compound, space group, case, functional, average volume per atom [Å3/atom], measured
orthorhombic NbWO4, "Cmmm, orthorhombic", -, PBEsol, 11.3, -
tetragonal Ca3Ga2O6, "I4/mmm, tetragonal", -, PET-OMat-S (machine-learned potential), 12.7, -
tetragonal Au2InBS4, "I-4, tetragonal", -, PET-OMAD-S (machine-learned potential), 19.3, -
AsBi, C2/m, -, MS-B86bl, 28.6, -
orthorhombic MgAgHg2Te4, "Ama2, orthorhombic", -, SOGGA, 32.6, -
HfPSe, Immm, -, PBEsol, 18.3, -
triclinic C7H7ClO4, "P-1, triclinic", -, r2SCAN+D3(BJ), 10.0, "volume = 10.36 Å³/atom (120 K, diffraction)"
trigonal Cd3Be5S4Se4, "P3m1, trigonal", 4 GPa, MACE-MPA-0 (machine-learned potential), 18.9, -